Computed values

| compound | symmetry | system | expt. | method | remark | average volume per atom [Å³ per atom] |
|---|---|---|---|---|---|---|
| B6 Sc1 V2 | No. 191 | P6/mmm atomic arrangement with 42% mixed pairs | - | DFT (r2SCAN) | - | 8.4 |
| Cl6 Cs3 Rh1 | No. 148 | - | - | hybrid DFT (HSE06) | - | 34.6 |
| cubic inverse perovskite Sr3SiO | - | - | Sr3SiO (Pnma): volume 25.54 Å³/atom (diffraction) | DFT (r2SCAN) | - | 25.6 |
| Cd1 Cl6 Na2 Sn1 | No. 146 | - | - | DFT (r2SCAN) | - | 26.1 |
| B3 In1 N3 P1 | No. 38 | - | - | DFT (r2SCAN) | - | 14.5 |
| Mn4FePtNi4 | P4/m | - | - | DFT (PBEsol) | - | 12.2 |
| Ag1 Co2 Mg6 | No. 164 | - | - | SCAN+rVV10 | - | 17.5 |
| Ag2 Al1 F6 Na1 | No. 225 | P = 1.5 GPa | - | DFT (PBEsol) | - | 12.2 |
| Rh1 Ru1 Zr4 | No. 123 | - | - | WC | - | 18.7 |
| PdCoNi4 | Pmmm | - | - | DFT (PBEsol) | - | 11.2 |
| CoAgCu3 | R3m | -3% biaxial strain in the (0001) plane | - | BEEF-vdW | - | 12.9 |
| Ag1 Al3 Ni2 | No. 156 | - | - | mBEEF | - | 13.7 |
| Ga4NP3 | P3m1 | at 12 GPa | - | GFN1-xTB (tight binding) | - | 17.9 |
| HgMg2S2Te | P3m1 | +1% uniaxial strain along [0001] | - | PET-OMAD-S (machine-learned potential) | - | 26.6 |
| Au1 Ca2 La1 Se4 | No. 65 | - | - | hybrid DFT (HSE06) | - | 26.5 |
| MnPb4 | Fmmm | - | - | DFT (r2SCAN) | not the ground state | 29.7 |